GaMoNi [I4mm, tetragonal]
functional: HSE06
volume per atom: 13 Å^3/atom

B2GaP2Sb [P3m1, trigonal]
functional: r2SCAN
volume per atom: 17 Å^3/atom

IrAg7 [Fm-3m], +1.5% biaxial strain in the (001) plane
functional: PBEsol
volume per atom: 16 Å^3/atom

As2BaGeO8 [C2/m, monoclinic], -3% equibiaxial strain in (001)
functional: PET-MAD-S 1.6 (machine-learned potential)
volume per atom: 13 Å^3/atom

NiSi [Pmmn, orthorhombic]
functional: r2SCAN
volume per atom: 11 Å^3/atom
observed: NiSi (Pnma): volume 12.09 Å³/atom (diffraction)

CdKP [P4/nmm, tetragonal]
functional: TM
volume per atom: 25 Å^3/atom

HfNiP [P63/mmc, hexagonal]
functional: LDA
volume per atom: 14 Å^3/atom

Ba3Sr3As4P2 [P-62m]
functional: r2SCAN
volume per atom: 33 Å^3/atom

Al2CuTi [Fm-3m, cubic]
functional: r2SCAN+D3(BJ)-ATM
volume per atom: 14 Å^3/atom

CGe3Sn6 [R3m, rhombohedral]
functional: PBEsol
volume per atom: 27 Å^3/atom

K2TiCl6 [P-3m1]
functional: LDA
volume per atom: 23 Å^3/atom
observed: K2TiCl6 (Fm-3m): volume 26.08 Å³/atom (diffraction)

CaSbO2Cl [P21/m]
functional: LDA
volume per atom: 18 Å^3/atom

Bi2SSb [R-3m, rhombohedral]
functional: r2SCAN
volume per atom: 29 Å^3/atom

MgBeGe2As3P [P1]
functional: r2SCAN
volume per atom: 22 Å^3/atom

AgMgRbTe2 [I-4m2, tetragonal]
functional: r2SCAN
volume per atom: 32 Å^3/atom

B3InP4 [P-4m2, tetragonal]
functional: GFN1-xTB (tight binding)
volume per atom: 15 Å^3/atom

MoP4Ta2Ti [P3m1, trigonal]
functional: r2SCAN+SOC
volume per atom: 15 Å^3/atom

C2NV3 [Immm, orthorhombic], +1.5% equibiaxial strain in (001)
functional: MACE-MPA-0 (machine-learned potential)
volume per atom: 9 Å^3/atom

ordered Sr0.5Ca0.5O2 [P2/c, monoclinic]
functional: r2SCAN+D4
volume per atom: 14 Å^3/atom

Cu2Ir2Pd [R-3m, rhombohedral]
functional: PBEsol
volume per atom: 13 Å^3/atom

CuGaPt2 [Fmmm, orthorhombic]
functional: rev-vdW-DF2
volume per atom: 14 Å^3/atom

HfIr [Cmmm]
functional: PET-OMat-S (machine-learned potential)
volume per atom: 18 Å^3/atom

Br4Na2Pb [Cmmm, orthorhombic]
functional: PBEsol
volume per atom: 31 Å^3/atom

CdIn2SiN4 [I-42m], at 15 GPa
functional: LDA
volume per atom: 12 Å^3/atom

CsRbHgF6 [P3m1]
functional: r2SCAN
volume per atom: 18 Å^3/atom

AsIn6P3Sb2 [P3m1, trigonal], -1% [1-100] uniaxial strain
functional: r2SCAN
volume per atom: 29 Å^3/atom

Mg3HgTe4 [Pm]
functional: PBEsol
volume per atom: 34 Å^3/atom

Y2ScGaN4 [Pmmm]
functional: HSE06
volume per atom: 13 Å^3/atom

CaMg3Se4 [Cm, monoclinic], P = 2 GPa
functional: HSEsol
volume per atom: 25 Å^3/atom

CuInS4Sn [I-4, tetragonal]
functional: LDA
volume per atom: 22 Å^3/atom

Al2Ba2Cu [R-3m, rhombohedral]
functional: r2SCAN+SOC
volume per atom: 33 Å^3/atom

As3SY4 [Cmmm, orthorhombic]
functional: r2SCAN
volume per atom: 24 Å^3/atom